B4CrTb (No. 55) / DFT-r2SCAN (remark: 4f moments left out) / largest local moment: 1.67 Bohr magnetons / magnetization: 0.00 T / absolute spin polarisation at the Fermi level: 0.00 % / energetic preference for ferromagnetism over the lowest-lying alternative ordering: -226 meV per magnetic atom
BaGdSb (No. 129) / DFT-r2SCAN / largest local moment: 7.74 Bohr magnetons / magnetization: 0.95 T / absolute spin polarisation at the Fermi level: 52 % / energetic preference for ferromagnetism over the lowest-lying alternative ordering: 8 meV per magnetic atom
AlMn2Ru (No. 216) / DFT-r2SCAN / largest local moment: 3.66 Bohr magnetons / magnetization: 0.00 T / absolute spin polarisation at the Fermi level: 0.00 % / energetic preference for ferromagnetism over the lowest-lying alternative ordering: -189 meV per magnetic atom
AlHfZn (No. 74) / DFT-r2SCAN (remark: the magnetic order is undecided) / largest local moment: 0.20 Bohr magnetons / magnetization: 0.00 T / absolute spin polarisation at the Fermi level: 0.00 % / energetic preference for ferromagnetism over the lowest-lying alternative ordering: -3 meV per magnetic atom
TiVO4 (C2221) / DFT-HSE06 / largest local moment: 0.76 Bohr magnetons / magnetization: 0.17 T / energetic preference for ferromagnetism over the lowest-lying alternative ordering: 7 meV per magnetic atom
CuMn3 (No. 63) / DFT-r2SCAN / largest local moment: 3.84 Bohr magnetons / magnetization: 0.76 T / absolute spin polarisation at the Fermi level: 19 % / energetic preference for ferromagnetism over the lowest-lying alternative ordering: -132 meV per magnetic atom
Gd2Ni2O5 (No. 123) / DFT-HSE06 (remark: the magnetic order is undecided) / largest local moment: 6.98 Bohr magnetons / magnetization: 0.00 T
Mn6Si2B (P-62m) / DFT-PBEsol (remark: the magnetic order is undecided) / largest local moment: 1.80 Bohr magnetons / magnetization: 0.00 T / absolute spin polarisation at the Fermi level: 0.00 % / energetic preference for ferromagnetism over the lowest-lying alternative ordering: -2 meV per magnetic atom
Mn3Fe (Immm) / DFT-r2SCAN (remark: the magnetic order is undecided) / largest local moment: 3.30 Bohr magnetons / magnetization: 0.00 T / absolute spin polarisation at the Fermi level: 0.00 %
GeNbY (No. 129) / DFT-r2SCAN / largest local moment: 0.22 Bohr magnetons / magnetization: 0.13 T / absolute spin polarisation at the Fermi level: 43 % / energetic preference for ferromagnetism over the lowest-lying alternative ordering: 7 meV per magnetic atom
CrF6Ga (No. 148) / r2SCAN+U / largest local moment: 2.42 Bohr magnetons / magnetization: 0.38 T / energetic preference for ferromagnetism over the lowest-lying alternative ordering: 1 meV per magnetic atom
Ni4O8Sr (No. 166) / DFT-HSE06 / largest local moment: 1.70 Bohr magnetons / magnetization: 0.00 T / energetic preference for ferromagnetism over the lowest-lying alternative ordering: -3 meV per magnetic atom
GdBO3 (C2/c) / DFT-r2SCAN (remark: the magnetic order is undecided) / largest local moment: 6.87 Bohr magnetons / magnetization: 0.00 T / energetic preference for ferromagnetism over the lowest-lying alternative ordering: -2 meV per magnetic atom; vs observed: saturation moment per atom = 1.32 μB (powder, 2 K, magnetisation saturated in 9 T)
NaCl-type MnTe / DFT-r2SCAN / largest local moment: 4.41 Bohr magnetons / magnetization: 0.00 T / energetic preference for ferromagnetism over the lowest-lying alternative ordering: -79 meV per magnetic atom; vs observed: MnTe (hexagonal NiAs type, P63/mmc): ordered moment = 4.8 μB (for Mn, neutron diffraction)
CuF6Pb (No. 2) / DFT-r2SCAN / largest local moment: 0.80 Bohr magnetons / magnetization: 0.11 T / energetic preference for ferromagnetism over the lowest-lying alternative ordering: 2 meV per magnetic atom
Co8Fe4Ga3Ge (No. 166) / DFT-r2SCAN / largest local moment: 2.99 Bohr magnetons / magnetization: 1.35 T / absolute spin polarisation at the Fermi level: 40 % / energetic preference for ferromagnetism over the lowest-lying alternative ordering: 92 meV per magnetic atom